Ba<sub>3</sub>V<sub>2</sub>O<sub>8</sub> (space group #166), H interstitial (H<sub>i</sub>)
functional: the study of a defect (r2SCAN, against HSE06's band edges)
E<sub>f</sub>(defect) at E<sub>F</sub> = (E<sub>V</sub> + E<sub>C</sub>)/2 for the most favorable chemical potentials: 0.41 eV

Cs<sub>2</sub>Y<sub>10</sub>Ta<sub>2</sub>O<sub>21</sub> (space group #11)
functional: HSE06
calculated E<sub>g</sub>^dir: 4.36 eV

Mo4ZnSnB4 (space group C222)
functional: r2SCAN
cell volume per atom: 12.9 Å^3/atom

Mn2Fe7Si3 (space group Cmcm), (010) surface
functional: RPBE
ΔE_N (RPBE): -0.77 eV

Co<sub>2</sub>TeO<sub>6</sub> (space group #136), element: O, u: Co 1.0
functional: r2SCAN+U with 1 eV on Co
formation energy of a surface O vacancy: 0.70 eV

ordered In<sub>0.5</sub>Al<sub>0.5</sub>P (space group #31)
functional: r2SCAN
shear modulus: 41 GPa
elastic modulus (E): 105 GPa

AlB<sub>3</sub>C<sub>3</sub> (space group #182)
functional: r2SCAN
shear modulus: 118 GPa
elastic modulus (E): 294 GPa

NaRuO3 (space group P-31c)
functional: r2SCAN
highest magnetic moment on any atom: 1.42 Bohr magnetons
magnetization: 0.00 T

Al<sub>3</sub>SbTe<sub>3</sub> (space group #25)
functional: r2SCAN+D4
cell volume per atom: 31.3 Å^3/atom

W<sub>8</sub>Sb<sub>3</sub>As<sub>3</sub>Se<sub>16</sub>(0001) surface (space group #143)
functional: r2SCAN+D4
surface energy σ: 0.11 J/m²

PbGa3Te4 (space group C2/m)
functional: r2SCAN+rVV10
cell volume per atom: 32.3 Å^3/atom

Cu2TaO4 (space group P-1), (111) surface
functional: r2SCAN+U+rVV10
surface energy σ: 0.79 J/m²

YBiO<sub>4</sub> (space group #125)
functional: HSE06+D3
net magnetization: 0.00 μ_B/atom

BiBO3 (space group P21/c), (11-2) surface
functional: r2SCAN
surface energy σ: 0.43 J/m²

Zr<sub>3</sub>Si<sub>4</sub>Se (space group #119)
functional: r2SCAN
cell volume per atom: 17.7 Å^3/atom

K2PaTaO6 (space group Fm-3m)
functional: r2SCAN
shear modulus: 87 GPa
elastic modulus (E): 224 GPa

Hf<sub>4</sub>TlC<sub>2</sub>Bi<sub>3</sub> (space group #164)
functional: r2SCAN
remark: the magnetic order is undecided
net magnetization: 0.07 μ_B/atom

Sc<sub>2</sub>ON (space group #194)
functional: r2SCAN
net magnetization: 0.00 μ_B/atom

ReIrAl<sub>3</sub> (space group #156)
functional: r2SCAN
cell volume per atom: 15.9 Å^3/atom

KSr<sub>2</sub>ThRhZn<sub>3</sub> (space group #156)
functional: r2SCAN
K<sub>0</sub>: 20 GPa

Ti4MoSe4 (space group I4/m)
functional: r2SCAN
cell volume per atom: 18.0 Å^3/atom

Li3Zn4NbS8 (space group P-4)
functional: r2SCAN
shear modulus: 20 GPa
elastic modulus (E): 53 GPa

NaSr<sub>3</sub>GaSb<sub>2</sub>Te<sub>2</sub> (space group #14)
functional: r2SCAN+rVV10
net magnetization: 0.00 μ_B/atom

BeIn<sub>2</sub>O<sub>4</sub> (space group #62), pH: 7
functional: a Pourbaix diagram (r2SCAN, with tabulated energies of ions and oxides)
energy above the Pourbaix hull at pH = 7 and E = 1.23 V: 0.06 eV/atom
proportion of atoms other than O and H forming aqueous or gaseous species at 1.23 V and pH 7: 0.00 %
V(O-containing solid products)/V(parent) at pH 7, E = 1.23 V: 1.8

BaW<sub>2</sub>O<sub>6</sub>(021) surface (space group #12)
functional: r2SCAN+U
remark: perhaps lowered by a distortion
surface energy σ: 0.64 J/m²

Sc<sub>2</sub>ZrTl<sub>2</sub>B<sub>4</sub> (space group #164)
functional: r2SCAN
density ρ: 7.94 g cm⁻³
energy relative to competing phases: 77 meV atom⁻¹
atomisation energy per atom: 5.40 eV/atom
total DOS at the Fermi energy: 0.44 per eV per atom

Ba-Ru-Ga compound BaRuGa₃ (space group Pm-3m, No. 221)
functional: r2SCAN
E<sub>form</sub>: -0.53 eV/atom

NaAg<sub>2</sub>Mg<sub>2</sub>Ga<sub>3</sub>S<sub>8</sub> (space group #3), start: r²SCAN
functional: G0W0@r2SCAN
smallest direct energy gap from single-shot GW with r²SCAN orbitals and eigenvalues: 3.20 eV
E<sub>g</sub>,dir − E<sub>g</sub> (G0W0 on r2SCAN): 0.09 eV

Ra<sub>3</sub>Mo<sub>2</sub>O<sub>9</sub> (space group #8)
functional: r2SCAN+U
remark: without LO-TO splitting
highest Γ-point phonon frequency: 857 cm-1

PtIn3 (space group Cmcm)
functional: r2SCAN
density ρ: 10.39 g cm⁻³
energy relative to competing phases: 51 meV atom⁻¹
atomisation energy per atom: 3.63 eV/atom
total DOS at the Fermi energy: 0.24 per eV per atom

LiLaGeS<sub>3</sub> (space group #62)
functional: r2SCAN+rVV10
weighted surface energy of the Wulff shape: 0.57 J/m²
Wulff area ratio A<sub>hkl</sub>/A<sub>total</sub> for the dominant form: 38 %
flatness of the Wulff construction: 1.38
elongation of the Wulff shape: 1.14
equilibrium morphology sphericity: 0.91
ΔE<sub>f</sub> (5 nm particle): -1.411 eV/atom

BaPtO₃ (barium platinate) (space group P6₃/mmc, hexagonal)
functional: r2SCAN
density ρ: 8.98 g cm⁻³
energy relative to competing phases: 131 meV atom⁻¹
atomisation energy per atom: 4.83 eV/atom